Calculated properties

[HSE06] α-Si₃N₄: cell volume per atom = 10.4 A^3/atom [lab value: volume 10.49 Å³/atom (diffraction)]
[r2SCAN] hexagonal Sc₇Ti₂TaN₁₀ (P6₃/mmc): cell volume per atom = 10.8 A^3/atom
[r²SCAN+U, with HSE06's ε∞] h-YFeO₃ (P6₃cm): max. k_t² = 0.0 %, largest g_33 over all crystal orientations = 2.0 mV m/N, (e31,f²/ε)_max = 0.0 GPa, k²_max (thickness-shear mode) = 0.0 %
[r²SCAN+D4] orthorhombic HfTe₅ (Cmcm): ΔH_f = -0.51 eV per atom
[r²SCAN+rVV10] SeO2 (P63/m), (12-31) surface: specific surface energy = 0.41 J/m2
[r²SCAN, from the optical spectrum] cubic TiW₇ (Im3̄m): free-carrier plasma energy = 5.94 eV
[r2SCAN] orthorhombic Th₂NiB₁₀ (Pbam): magnetic moment per atom = 0.00 μB/atom
[r2SCAN] orthorhombic ScNiAl₂ (Cmcm): ρ(300 K) for 8 nm × 8 nm wire from r2SCAN = 21.3 μΩ·cm
[r2SCAN] rhombohedral Al₅SiAs₄ (R3m): cell volume per atom = 23.0 A^3/atom
[phonons at Γ and the response to a field (r²SCAN+rVV10)] stannite Cu2HgSiTe4 (I-42m): AMSET input static dielectric constant ε_0 = 16.8, effective POP energy = 12 meV
[HSE06] monoclinic Ag₂CuF₈ (P2₁/c): theoretical smallest valence-to-conduction band separation at the same k-point = 1.30 eV
[r2SCAN] trigonal ZnGeTeO₆ (P312): high-frequency dielectric constant ε_∞ (r2SCAN) = 3.89
[anisotropic Eliashberg theory in r²SCAN] hexagonal Y₄Be₄Al₃Si (P6̄m2), spin-orbit: if heavy: T_c (anisotropic Eliashberg, r2SCAN, any SOC correction included) = 8.1 K
[r2SCAN] B2P2O7F2 (C2): ΔH_f = -2.55 eV per atom
[r2SCAN] LiNi₂O₄ spinel: ΔH_f = -1.32 eV per atom
[r2SCAN] cubic ordered Ta₀.₅Nb₀.₅W₀.₅Mo₀.₅ (F4̄3m): magnetic moment per atom = 0.00 μB/atom
[r2SCAN] L12 TiAl₃ (Pm3̄m): r2SCAN electron-phonon resistivity at 300 K in the lowest-resistivity direction, including any SOC correction = 10.83 μΩ·cm
[Ziman's formula (on r²SCAN's electron-phonon coupling, with PBEsol's spin-orbit correction)] tetragonal BiIn₃Te₄ (I4/mmm): relative increase in electron-phonon resistivity with temperature at 300 K in r²SCAN (spin-orbit correction included, if any) = 0.339 % per K
[r2SCAN] monoclinic Sr₂PbNbO₆ (P2₁/c), wavelength: 633, thickness: 10: redness (a*) = -13, b* = 0.0, chroma = 13, solar absorption efficiency of a flat surface = 76 %, daylight transmittance at a film thickness of 10 nm = 73 %, width of the photon-energy range with indefinite permittivity = 0.00 eV
[r²SCAN, for the best-conducting or the mean polarisation] rhombohedral MnSb₇ (R3̄m): lowest plasmon excitation energy (polarization-averaged or polarized along the best-conducting direction) = 15.49 eV
[Boltzmann equation in r²SCAN, with Al's mass set to 69.7] chalcopyrite Ga₀.₅Al₀.₅P, temperature: 300, grain: 20, mass of: Al, mass: 69.7: wave-like tunneling fraction of the lattice thermal conductivity at 300 K from the Boltzmann transport equation in r2SCAN with the mass of one element altered = 0.55 %, four-phonon scattering fraction for heat-carrying modes at 300 K from the Boltzmann transport equation with r2SCAN and an altered atomic mass for one element = 17.1 %, κ-weighted median phonon MFP at 300 K with mass substitution on one element (Boltzmann transport, r2SCAN meta-GGA) = 897.5 nm, BTE-calculated LTC along the a axis at 300 K using r2SCAN with one element assigned a different mass = 105.76 W/(m K), phonon thermal conductivity along the b axis at T = 300 K from r²SCAN Boltzmann transport calculations with the mass of one atomic species modified = 105.76 W/(m K), κ_L along c at 300 K (r2SCAN BTE, mass of one atomic species changed) = 100.38 W/(m K)
[B3LYP] rhombohedral CaGe₃Se₄ (R3): high-frequency dielectric constant = 8.37, frequency of the softest optical mode at the Brillouin-zone center = 60 cm-1, ω_max(Γ) with LO–TO splitting = 219 cm-1
[r²SCAN+rVV10] cubic Cs₂RuOs(CN)₆ (Fm3̄m): magnetic moment per atom = 0.00 μB/atom
[r2SCAN] tetragonal NbW₂GeSi₅ (I4mm): cell volume per atom = 14.0 A^3/atom